First-principles data

DFT (PBE) predicts that ordered Si₀.₂₅Ge₀.₇₅O₂ in Immm (at 1.5 GPa) has a calculated energy gap of 2.4 eV.
In experiments on unstrained LiBaF3 (Pm-3m), the optical gap is 10.08 eV (single crystal, VUV absorption edge). HSE06@PBE predicts that LiBaF₃ in Pm-3m (+1.5% shear strain between [110] and [001]) has a calculated energy gap of 8.9 eV.
DFT (PBEsol) gives LaGeGa in I-4m2 a calculated energy gap of 0.0 eV.
r2SCAN meta-GGA predicts that ordered Hf₀.₅Zr₀.₅O₂ in P-4m2 has a calculated energy gap of 4.7 eV.
DFT-LDA gives ordered GaSe₀.₆₂₅S₀.₃₇₅ in P3m1 a calculated energy gap of 0.7 eV.
Experimentally, GaAlO3 (alloy, R-3c) has a band gap of 6.45 eV (film, XPS energy-loss onset). HSE06@PBE predicts that GaAlO₃ in R3c has a calculated energy gap of 5.3 eV.
r2SCAN meta-GGA gives corundum-type Mg4Ta2O9 in P-3c1 a calculated energy gap of 4.8 eV.
Experimentally, PbS (galena, Fm-3m) at ambient pressure has a band gap of 0.4 eV. DFT (PBEsol) predicts that galena (PbS) (at 2 GPa) (remark: doubtful: the gap is so narrow that the bands may be crossed or inverted) has a calculated energy gap of 0.1 eV.
DFT (PBE) gives PtPdSe₄ in P2₁/c (remark: doubtful: the gap is so narrow that the bands may be crossed or inverted) a calculated energy gap of 0.1 eV.
HSE06+D3(BJ) predicts that Cd5ZnSe6 in C2/m has a calculated energy gap of 0.7 eV.
r2SCAN meta-GGA predicts that Nb3CrN4 in Imm2 (at 6 GPa) has a calculated energy gap of 0.0 eV.
Measurements on Ga2AlN3 (alloy, P63mc) find a band gap of 4.09 eV (film, photoluminescence peak). HSE06@PBE gives Ga₂AlN₃ in Cm a calculated energy gap of 3.9 eV.